Calculated properties

Calculations on uranium trisilicide (space group Pm-3m, No. 221) (+1.5% biaxial strain in the (001) plane) with GGA-PBEsol yield a volume of 16.1 Å³ per atom. When unstrained USi3 (Pm-3m) is measured, the volume is 16.36 Å³/atom (diffraction).
With r²SCAN, we obtain for CrPt<sub>2</sub>Ag (space group P4/mmm, No. 123) a volume of 15.2 Å³ per atom.
Calculations on Y<sub>6</sub>ScInN<sub>8</sub> (space group P2/m, No. 10) (+1.6% uniaxial strain along [100]) with PET-OMat-S (machine-learned potential) yield a volume of 14.2 Å³ per atom.
Calculations on Mg6NAsBi2 (space group Fm-3m) with MACE-MPA-0 (machine-learned potential) yield a volume of 21.3 Å³ per atom.
With r²SCAN, we obtain for VNi (space group Pm-3m, No. 221) a volume of 12.4 Å³ per atom.
Calculations on Ga<sub>3</sub>B<sub>2</sub>SbN<sub>3</sub>As<sub>3</sub> (space group P31m, No. 157) with LAK yield a volume of 15.5 Å³ per atom.
Calculations on W<sub>2</sub>Co<sub>2</sub>NiRh (space group C2, No. 5) (-1.6% biaxial strain in the (001) plane) with r²SCAN yield a volume of 12.4 Å³ per atom.
With HISS, we obtain for Ta6WPd (space group I4/mmm) a volume of 17.3 Å³ per atom.
Calculations on 2H-tantalum disulfide with HSE06+D3(BJ) yield a volume of 18.0 Å³ per atom. In experiments on TaS2 (P63/mmc), the volume is 19.18 Å³/atom (diffraction).
With r²SCAN, we obtain for ordered Si<sub>0.5</sub>Ge<sub>0.25</sub>Sn<sub>0.25</sub> (space group P2/m, No. 10) (+0.5% biaxial strain in the (010) plane) a volume of 24.3 Å³ per atom.
Calculations on TaAlGe (space group Cmcm, No. 63) with r²SCAN yield a volume of 16.2 Å³ per atom.
Calculations on Pd2Al (space group I4/mcm) with r²SCAN yield a volume of 14.8 Å³ per atom.
Calculations on gurimite (barium orthovanadate) (-1% biaxial strain in the (0001) plane) with HSE yield a volume of 15.7 Å³ per atom. Measurements on unstrained Ba3V2O8 (R-3m) find a volume of 15.79 Å³/atom (diffraction).
With PET-OMat-S (machine-learned potential), we obtain for Cs2MgSi (space group Cmcm) a volume of 42.9 Å³ per atom.
With PET-OMat-S+D3(BJ) (machine-learned potential), we obtain for ZrTi<sub>2</sub>Pt<sub>2</sub>NiGe<sub>3</sub> (space group P1, No. 1) (P1 order with 56% unlike pairs) a volume of 17.1 Å³ per atom.
Calculations on PdCu<sub>8</sub> (space group I4/mmm, No. 139) (-1.2% uniaxial strain along [001]) with r²SCAN yield a volume of 11.9 Å³ per atom.
Calculations on perovskite strontium ferrate(IV) (-1% biaxial strain in the (001) plane) with PET-OMat-S (machine-learned potential) yield a volume of 11.7 Å³ per atom.
With r²SCAN, we obtain for indium vanadate (space group Cmcm, No. 63) (+1% biaxial strain in the (001) plane) a volume of 13.7 Å³ per atom. As measured, unstrained InVO4 (Cmcm) has a volume of 13.53 Å³/atom (diffraction).
Calculations on Sc3FeO6 (space group Cmc21) with PET-OMat-S (machine-learned potential) (remark: not the ground state) yield a volume of 11.4 Å³ per atom.
With r²SCAN+D3(BJ), we obtain for C6H16Al2Cl4N2 (space group P-1) (at 1.5 GPa) a volume of 10.2 Å³ per atom.
With PET-MAD-S 1.6 (machine-learned potential), we obtain for Tl2SrZn2S4 (space group C2/m) a volume of 25.9 Å³ per atom.
Calculations on Mn3Ir4 (space group I4/mmm) with GGA-PBEsol yield a volume of 12.6 Å³ per atom.
Calculations on Y2ZnSnO6 (space group C2/m) (at 2.5 GPa) with PET-OMat-S (machine-learned potential) yield a volume of 12.7 Å³ per atom.
With M06-SX, we obtain for MgCoIrSn (space group F-43m) a volume of 15.7 Å³ per atom.
With r²SCAN, we obtain for Mg3PN3 (space group P63/mmc) (at 3 GPa) a volume of 12.6 Å³ per atom.
With MACE-MPA-0 (machine-learned potential), we obtain for V<sub>5</sub>RhAl<sub>2</sub> (space group P-4m2, No. 115) a volume of 13.8 Å³ per atom.
Calculations on RbTaP<sub>2</sub>O<sub>8</sub> (space group C2/m, No. 12) with PET-MAD-S 1.6 (machine-learned potential) yield a volume of 15.8 Å³ per atom.
With PET-OMat-S (machine-learned potential), we obtain for La<sub>7</sub>YO<sub>12</sub> (space group Pm, No. 6) (-0.8% biaxial strain in the (001) plane) a volume of 15.6 Å³ per atom.
With r²SCAN, we obtain for Ni5CdAs (space group P4/mmm) a volume of 12.8 Å³ per atom.
With GGA-PBEsol, we obtain for Cs2KSnOF5 (space group I4mm) a volume of 19.4 Å³ per atom.
With r²SCAN, we obtain for TaRuW2Mo2 (space group I4/mmm) a volume of 15.8 Å³ per atom.
Calculations on C<sub>5</sub>FeSe<sub>5</sub> (space group C2/c, No. 15) with rVV10 yield a volume of 24.3 Å³ per atom.